Simulation summary

chalcopyrite copper indium sulfide in I-42d, no. 122 | r²SCAN | electronic dielectric permittivity ε_el (r2SCAN meta-GGA) 9.06; vs expt.: electronic permittivity = 6.3 (298 K, from refractive index squared)
defect chalcopyrite cadmium thioaluminate in I-4, no. 82 | r²SCAN | electronic dielectric permittivity ε_el (r2SCAN meta-GGA) 4.62
RbCa2InBr6 in Amm2, no. 38 | r²SCAN | electronic dielectric permittivity ε_el (r2SCAN meta-GGA) 3.46
sodium bismuth sulfide in C2, no. 5 | r²SCAN | electronic dielectric permittivity ε_el (r2SCAN meta-GGA) 11.14
rhombohedral BiI3 in R-3 | r²SCAN | electronic dielectric permittivity ε_el (r2SCAN meta-GGA) 6.07; vs expt.: electronic permittivity = 6.4 (along c)
Li2BaAs2 in I4/mmm | r²SCAN | electronic dielectric permittivity ε_el (r2SCAN meta-GGA) 9.98
LiClO4·3H2O in P63mc, no. 186 | r²SCAN | electronic dielectric permittivity ε_el (r2SCAN meta-GGA) 2.27
Sr3Lu2O5Cl2 in I4/mmm | r²SCAN | electronic dielectric permittivity ε_el (r2SCAN meta-GGA) 3.52
Te2S7 in C2, no. 5 | r²SCAN | electronic dielectric permittivity ε_el (r2SCAN meta-GGA) 7.91
Ba2BiScO6 in Fm-3m, no. 225 | r²SCAN | electronic dielectric permittivity ε_el (r2SCAN meta-GGA) 4.64
Sr2CaBr6 in Pnnm, no. 58 | r²SCAN | electronic dielectric permittivity ε_el (r2SCAN meta-GGA) 2.92
Ba2SbI in R-3m, no. 166 | r²SCAN | electronic dielectric permittivity ε_el (r2SCAN meta-GGA) 6.02
Mg3PoSe2 in Cmc21, no. 36 | r²SCAN | electronic dielectric permittivity ε_el (r2SCAN meta-GGA) 4.92
Li2ZnGeS4 in I-4, no. 82 | r²SCAN | electronic dielectric permittivity ε_el (r2SCAN meta-GGA) 4.62
Ba3In2P4 in Pnnm, no. 58 | r²SCAN | electronic dielectric permittivity ε_el (r2SCAN meta-GGA) 8.72
Si3ON3H in Pm | r²SCAN | electronic dielectric permittivity ε_el (r2SCAN meta-GGA) 2.84
Hg3ICl in I4mm | r²SCAN | electronic dielectric permittivity ε_el (r2SCAN meta-GGA) 5.93
RbNaCu6S4 in P-1, no. 2 | r²SCAN | electronic dielectric permittivity ε_el (r2SCAN meta-GGA) 7.26
PtRhO3F in Pm, no. 6 | r²SCAN | electronic dielectric permittivity ε_el (r2SCAN meta-GGA) 14.96
BaPdCl6 in R-3m | r²SCAN | electronic dielectric permittivity ε_el (r2SCAN meta-GGA) 5.81
barium zinc pyrophosphate in C2, no. 5 | r²SCAN | electronic dielectric permittivity ε_el (r2SCAN meta-GGA) 2.67
BeAl2S4 in Pnma, no. 62 | r²SCAN | electronic dielectric permittivity ε_el (r2SCAN meta-GGA) 4.67
SrCu2S2 in P-3m1, no. 164 | r²SCAN | electronic dielectric permittivity ε_el (r2SCAN meta-GGA) 7.42
Mg2ZnBeS4 in I-4 | r²SCAN | electronic dielectric permittivity ε_el (r2SCAN meta-GGA) 4.44
cesium calcium chloride in I4/mcm, no. 140 | r²SCAN | electronic dielectric permittivity ε_el (r2SCAN meta-GGA) 2.66
bismuth telluride iodide in P3m1, no. 156 | r²SCAN | electronic dielectric permittivity ε_el (r2SCAN meta-GGA) 12.18; vs expt.: electronic permittivity = 19 (in the basal plane)
NaLi3Cl4 in Pm-3m, no. 221 | r²SCAN | electronic dielectric permittivity ε_el (r2SCAN meta-GGA) 2.68
Cs2CaF4 in I4/mmm, no. 139 | r²SCAN | electronic dielectric permittivity ε_el (r2SCAN meta-GGA) 2.25
yttrium borate in C2221, no. 20 | r²SCAN | electronic dielectric permittivity ε_el (r2SCAN meta-GGA) 3.76
RbKO in Pnma, no. 62 | r²SCAN | electronic dielectric permittivity ε_el (r2SCAN meta-GGA) 3.20
demicheleite-(Cl) (bismuth sulfide chloride) | r²SCAN | electronic dielectric permittivity ε_el (r2SCAN meta-GGA) 6.56
NbO2I in Pnma, no. 62 | r²SCAN | electronic dielectric permittivity ε_el (r2SCAN meta-GGA) 5.87